Task: estimate the LDA result for Al₂PAs (P4̄m2, no. 115) (-3% (110) biaxial strain).
Answer: calculated band gap 1.10 eV

Q: What does HSE06 give for B19 TiPd?
A: The calculated band gap is 0.00 eV.

Q: What does WC give for NbMoSi₄ (C2/m, no. 12) (P = 6 GPa)?
A: The calculated band gap is 0.00 eV.

Q: What does revPBE0 give for PbBr₂ (Fm3̄m, no. 225)?
A: The calculated band gap is 4.39 eV.
In the lab, PbBr2 (Pnma) shows a band gap of 4.1 eV (8 K, two-photon excitation spectroscopy).

Q: What does GLLB-SC give for full-Heusler TaFe2Al (Fm-3m) (at 4 GPa)?
A: The calculated band gap is 0.80 eV.

Q: What does HSEsol give for IrNi2ZnB (P4/mmm)?
A: The calculated band gap is 0.00 eV.

Task: estimate the HSE03 result for Mo2Si (I4/mcm).
Answer: calculated band gap 0.00 eV

Q: What does AM05 give for Cs₃Au₂I (P4/mmm, no. 123)?
A: The calculated band gap is 1.47 eV.

Q: What does HSE06 give for HgCN₂ (P2₁/c, no. 14)?
A: The calculated band gap is 2.99 eV.

Q: What does HISS give for Ag₄Si (Im3̄m, no. 229)?
A: The calculated band gap is 0.00 eV.

Q: What does LDA give for IrNi₅ (Cmmm, no. 65) (-2.25% (010) biaxial strain)?
A: The calculated band gap is 0.00 eV.

Q: What does HSE12+SOC give for Ni2Ge (P63/mmc)?
A: The calculated band gap is 0.00 eV.

Q: What does HSE06 give for LiCa2PO (P4/mmm)?
A: The calculated band gap is 1.25 eV.

Task: estimate the HSEsol result for MgPdNiIn (F4̄3m, no. 216).
Answer: calculated band gap 0.00 eV

Q: What does HISS give for Fr₂BaSrF₆ (Fm3̄m, no. 225) (-2% (111) biaxial strain)?
A: The calculated band gap is 8.34 eV.

Q: What does HSE06 give for zinc blende GaN (F4̄3m, no. 216) (+2.4% biaxial strain parallel to (110), zero out-of-plane strain)?
A: The calculated band gap is 2.59 eV.
When unstrained GaN (zincblende, F-43m) is measured, the band gap is 3.24 eV (300 K, direct).